Simulation summary

Sr2AgGa3 [P-6m2, #187]
functional: LDA
calculated bandgap energy: 0.00 eV

Rb2PdF2I2 [Pmm2, #25]
functional: HSE06
calculated bandgap energy: 1.72 eV

ZnO (zinc oxide) [R3m, #160]
functional: PBEsol+D3(BJ)
calculated bandgap energy: 0.90 eV
observed: ZnO (phase not stated): band gap 3.37 eV (bulk literature value)

La4Lu2O9 [P-3m1]
functional: DD-RSH-CAM
calculated bandgap energy: 6.64 eV

Ba2HfZrO6 [P4/mmm, #123], -1.6% biaxial strain in the (001) plane
functional: HSE06
calculated bandgap energy: 4.85 eV

NbCu [P4/mmm, #123]
functional: HISS
calculated bandgap energy: 0.00 eV

Sc3NiAl3Si2 [P-62m, #189]
functional: PBEsol
calculated bandgap energy: 0.00 eV

ZnS (zinc sulfide) [P3m1, #156], +2% biaxial strain in the (11-20) plane
functional: HSE06
calculated bandgap energy: 3.18 eV
observed: unstrained ZnS (phase not stated): band gap 3.54 eV (298 K)

InAlPSb [R3m, #160]
functional: HSE06
calculated bandgap energy: 0.35 eV

Sr2YNbO6 [C2/m], on the lattice of Sr2ScNbO6
functional: SCAN0
calculated bandgap energy: 6.17 eV
observed: unstrained Sr2YNbO6 (P21/c): band gap 3.9 eV (powder, diffuse reflectance)

Nb2CoAl8 [P4/mmm, #123]
functional: HISS+SOC
calculated bandgap energy: 0.00 eV

ordered Ge0.25Si0.75 [R-3, #148], +1% biaxial strain in the (0001) plane
functional: HSE12s
calculated bandgap energy: 0.00 eV